Calculations on B2 ScIr in Pm-3m, cubic with PBEsol yield a cell volume per atom of 16.2 A^3/atom. Experiment gives it a volume of 16.48 Å³/atom (diffraction).

Calculations on NiAlGe in F-43m, cubic (uniaxial strain ε = +2.4% along [110]) with r²SCAN+SOC yield a cell volume per atom of 14.7 A^3/atom.

With vdW-DF3-opt2, we obtain for Ca₂O₂BrCl₂ in C2/m, monoclinic a cell volume per atom of 21.0 A^3/atom.

With r2SCAN, we obtain for SrCa5P3At3 in Cm a total (electronic + ionic) dielectric constant of 11.8.

Calculations on RbAlPH in P6₃mc, hexagonal (under biaxial strain of +1.5% in the (0001) plane) with r2SCAN yield a cell volume per atom of 22.2 A^3/atom.

Calculations on CaB₂S₄ in Cccm, orthorhombic with r2SCAN yield a ρ_calc of 2.503 g/cm³, a mean nearest-neighbour distance of 2.074 angstrom, a lattice parameter a of 5.179 angstrom, a b of 9.853 angstrom, a lattice constant c of 9.879 angstrom and an average of the 4 shortest interatomic distances from the B site of 1.933 angstrom.

With HSE06, we obtain for CdAl₂GeN₄ in I-42m, tetragonal (remark: doubtful) a hole conductivity effective mass (directional harmonic mean) of 2.101 m_0.

Calculations on CaInAlS₄ in Cmcm, orthorhombic with PET-MAD-S 1.6 (machine-learned potential) (remark: without LO-TO splitting) yield a highest-frequency Γ mode without LO–TO splitting of 467 cm⁻¹.

Calculations on LaPd4Zn in Cmmm with SCAN+rVV10 yield a cell volume per atom of 17.7 A^3/atom.

With RPA@r²SCAN, we obtain for Li6SbO5I in F-43m a ΔEf of -1.90 eV per atom.

With PBEsol, we obtain for NaLiSrSiO4 in I-4 a bulk modulus B0 of 88 GPa.

Calculations on ordered YHf₀.₅Ti₁.₅Ir₂ in C222, orthorhombic (uniaxially strained by +1.6% along [100], zero transverse strain) with r2SCAN yield a density of states within about 0.2 eV of the Fermi energy of 0.954 states/eV per atom, an E(ε) − E(0) of 3.270 meV per atom and a uniaxial stress σ (positive in tension) of 3.308 GPa.

With PBEsol+D3, we obtain for Sr₂MgO₂ClBr in I4mm, tetragonal (remark: doubtful) an electron effective mass of 0.63 m_0.

Calculations on LaIrGe in P4/nmm, tetragonal with r2SCAN yield a cell volume per atom of 22.2 A^3/atom.

With PBEsol, we obtain for RbLuIn₂I₆ in R3, rhombohedral a C13 of 9.86 GPa, a C33 of 11.56 GPa, a C44 of 4.70 GPa, a VRH Poisson's ratio of 0.417, a polycrystalline longitudinal sound velocity of 1.777 km s⁻¹ and a transverse acoustic velocity vT in polycrystalline form of 0.671 km s⁻¹.

Calculations on ScAlN2 in P3m1 (-2.4% biaxial strain in the (0001) plane) with r2SCAN yield a calculated energy gap of 3.30 eV.

With r2SCAN, we obtain for In3CrNi2O6 in C2/m a cell volume per atom of 12.3 A^3/atom.

With r2SCAN, we obtain for AlB₂N₃ in I-4m2, tetragonal (under biaxial strain of +1.5% in the (110) plane) an E(ε) − E(0) of 5.811 meV per atom and a ⟨σ∥⟩ (tension positive) of 8.725 GPa.

Calculations on Ca₂Sn₃ in Immm, orthorhombic with HISS yield a calculated energy gap of 0.00 eV.

Calculations on BaMgCu₂Al₂ in P-3m1, trigonal with PBEsol yield a density of states within about 0.2 eV of the Fermi energy of 0.506 states/eV per atom, a Hill shear modulus of 30.70 GPa, an E_Hill of 77.74 GPa, a C11 of 116.7 GPa, a C12 of 43.32 GPa and a C13 of 22.51 GPa.

With HSE06, we obtain for Pb₃SSe₂ in P-3m1, trigonal a cell volume per atom of 28.4 A^3/atom.

Calculations on Cs₂SeCl₄Br₂ in I4/mmm, tetragonal with r2SCAN yield a min. optical phonon freq. at Γ (imag. as negative) of 41.20 cm⁻¹, a direction-averaged optical dielectric constant of 3.465, a direction-averaged n(0) of 1.861 and a birefringence n∥ − n⊥ relative to the optic axis of 0.104.

Calculations on Ti₅HfCN₅ in P3m1, trigonal with SevenNet-0 (machine-learned potential) yield a cell volume per atom of 10.1 A^3/atom.

Calculations on Y₃AuZn₂ in P-3m1, trigonal with r²SCAN+SOC yield a density of states within about 0.2 eV of the Fermi energy of 0.609 states/eV per atom.

With PET-MAD-S 1.6 (machine-learned potential), we obtain for Ga₂At₃ in I4₁/amd, tetragonal (remark: without LO-TO splitting) a highest-frequency Γ mode without LO–TO splitting of 124 cm⁻¹.

With r2SCAN, we obtain for Ti₂WIn in P4/mmm, tetragonal (uniaxial strain ε = +1% along [110]) (remark: without LO-TO splitting) a highest-frequency Γ mode without LO–TO splitting of 292 cm⁻¹.

With HSE06, we obtain for Ba2MoCuN in P4/mmm a calculated energy gap of 0.00 eV.

With LDA, we obtain for Ni₃Pd in Fmmm, orthorhombic a calculated energy gap of 0.00 eV.

With LDA, we obtain for ordered In₀.₇₅Al₀.₂₅Sb₀.₂₅As₀.₇₅ in Pmm2, orthorhombic a min. optical phonon freq. at Γ (imag. as negative) of 49.43 cm⁻¹.

With HSE06, we obtain for ordered BeHg₀.₅Zn₁.₅Te₃ in P3m1, trigonal a calculated energy gap of 1.53 eV.

Calculations on NiPtPd₈Bi₂ in C2/m, monoclinic (P = 4.5 GPa) with PBEsol yield a min. optical phonon freq. at Γ (imag. as negative) of 75.81 cm⁻¹.

With r²SCAN+D3(BJ), we obtain for MoTaSe₄ in P-6m2, hexagonal a calculated energy gap of 0.00 eV.